Computed values

Ti3InN4 (Pm-3m, #221); PET-OMat-S (machine-learned potential); mean atomic volume 10.5 Å^3/atom
Ge3C (P-4m2); DFT (PBEsol); N(E) within ~0.2 eV of E_F 0.124 states/eV per atom
Mo5B6 (Cmmm, #65), -3% isotropic strain within the (001) plane; DFT (PBEsol); lattice parameter a 2.975 Å; unit-cell parameter b 21.61 Å; lattice constant c 3.230 Å; ρ 8.708 g/cm3; mean nearest-neighbor separation 2.010 Å; d_min(Mo–first shell) 2.279 Å
InAlN2 (C2, #5), using the GaAlN2 cell parameters; HSE06@PBE; computed VBM–CBM gap 3.11 eV; vs experiment: Al0.5In0.5N (alloy, wurtzite, P63mc): optical gap = 2.56 eV (film, sputtered on sapphire, degenerate n-type 10^20-10^21 cm-3, Burstein-Moss shifted)
LiCu2 (I4/mmm, #139); DFT (PBEsol); N(E) within ~0.2 eV of E_F 0.309 states/eV per atom
Ge2Si (I-4m2, #119), +2% isotropic strain within the (001) plane; r2SCAN meta-GGA (remark: without LO-TO splitting); top zone-centre optical mode 397 cm-1
tetragonal hafnia, +2% isotropic strain within the (001) plane; DFT (PBE); strain energy 14.97 meV per atom; average in-plane stress (tensile positive) 10.56 GPa
Bi (bismuth) (P4/nmm, #129), at 2 GPa; DFT (PBEsol); mean nearest-neighbor separation 3.187 Å; d_min(Bi–first shell) 3.187 Å
Cs2AgBiBr6 (Fm-3m), -1.6% biaxial strain in the (001) plane; PET-MAD-S 1.6 (machine-learned potential); mean atomic volume 35.7 Å^3/atom
TaVS5 (Pmm2, #25), at 9 GPa; DFT-LDA; lattice parameter a 4.458 Å; unit-cell parameter b 7.920 Å; lattice constant c 7.301 Å; ρ 5.052 g/cm3; mean nearest-neighbor separation 2.231 Å; d_min(V–first shell) 2.099 Å
ZnTe (zinc telluride) (P63/mmc, #194); DFT (PBE); N(E) within ~0.2 eV of E_F 0.273 states/eV per atom; ⟨v_F⟩ 5.599 10⁵ m/s
O (oxygen) (P3221, #154); r2SCAN+D3(BJ) (remark: doubtful); lattice parameter a 6.268 Å
BaTaNb2O6 (Cm, #8); DFT-LDA; N(E) within ~0.2 eV of E_F 0.322 states/eV per atom
TiMoN2 (P-6m2); PET-MAD-S 1.6 (machine-learned potential); minimum optical phonon frequency ω_min at the Γ point (imaginary modes negative) 123.2 cm-1
MgSr2TeO6 (P4/mmm, #123), at 6 GPa; DFT-LDA; computed VBM–CBM gap 0.00 eV
AlIn2GaAs4 (P-42m, #111), [001] axis strained uniaxially by +0.8%; SevenNet-l3i5 (machine-learned potential) (remark: without LO-TO splitting); top zone-centre optical mode 307 cm-1
Pb2ZrTiO6 (I4/m); DFT (PBEsol); reciprocal of the direction-averaged inverse hole effective mass 0.658 mₑ
AgMg2GaSe4 (Pmn21, #31), (010) biaxial strain, ε_∥ = +3.6%, ε_⊥ = 0; optB86b-vdW; CBM effective mass 0.14 mₑ
zinc-blende indium(III) phosphide; GW (G₀W₀@PBE); computed VBM–CBM gap 1.30 eV; vs experiment: band gap = 1.42 eV (Varshni fit to 0 K)
Cr2OTeCl2 (Pmm2, #25); DFT (PBE); net magnetization 1.09 Bohr magnetons per atom
GeSi2N4 (R3m, #160), uniaxial ε_[0001] = +3%, ε_⊥ = 0; DFT (PBE); minimum optical phonon frequency ω_min at the Γ point (imaginary modes negative) 209.1 cm-1; ⟨ε_∞⟩ 6.015
ZnGeN2 (zinc germanium nitride) (R3m, #160), +0.8% isotropic strain within the (0001) plane; DFT (PBEsol); lattice parameter a 3.209 Å; lattice constant c 15.69 Å; ρ 5.911 g/cm3; mean nearest-neighbor separation 1.879 Å; d_min(N–first shell) 1.783 Å; longest N bond length in the first coordination shell 2.082 Å
D022 VNi3 (I4/mmm); DFT-LDA; N(E) within ~0.2 eV of E_F 0.638 states/eV per atom; ⟨v_F⟩ 2.829 10⁵ m/s
BiSbSeTe2, free-standing 2D crystal, +3% in-plane uniaxial strain perpendicular to the shortest lattice vector; r2SCAN meta-GGA; reciprocal of the direction-averaged inverse hole effective mass 0.446 mₑ; strain energy 5.556 meV per atom; in-plane uniaxial stress (+ tensile, − compressive) 1.892 N/m
Pb2ZnSe3 (I4/mmm, #139); DFT (PBEsol) (remark: doubtful); N(E) within ~0.2 eV of E_F 0.041 states/eV per atom
Ta3TiSi8 (C222), -2.4% uniaxial strain along [010]; r2SCAN meta-GGA; lattice parameter a 8.469 Å; unit-cell parameter b 8.411 Å; lattice constant c 4.804 Å; ρ 7.913 g/cm3; mean nearest-neighbor separation 2.493 Å; d_min(Si–first shell) 2.455 Å
HfN (hafnium mononitride) (F-43m, #216); DFT-LDA; mean atomic volume 14.1 Å^3/atom; vs experiment: HfN (Fm-3m): volume = 11.53 Å³/atom (diffraction)
Al8P4Sb3As (R3m, #160), -1.5% isotropic strain within the (0001) plane; mBJ; computed VBM–CBM gap 1.01 eV
GaBCO, free-standing 2D crystal; DFT (PBEsol); CBM effective mass 0.48 mₑ
Ba3SrMo4O16 (P1, #1), +1.5% isotropic strain within the (010) plane; DFT (PBEsol); strain energy 2.337 meV per atom; average in-plane stress (tensile positive) 1.573 GPa
wurtzite gallium(III) nitride (P63mc, #186), +1.5% isotropic strain within the (0001) plane; r2SCAN+D3(BJ)-ATM; CBM effective mass 0.18 mₑ; vs experiment: unstrained GaN (wurtzite, P63mc): electron mass = 0.2 m_e (at band edge)
epsilon-dititanium nitride (P42/mnm, #136), (001) biaxial strain, ε_∥ = -2.4%, ε_⊥ = 0; r2SCAN meta-GGA; mean nearest-neighbor separation 2.020 Å; d_min(Ti–first shell) 2.020 Å; longest Ti bond length in the first coordination shell 2.056 Å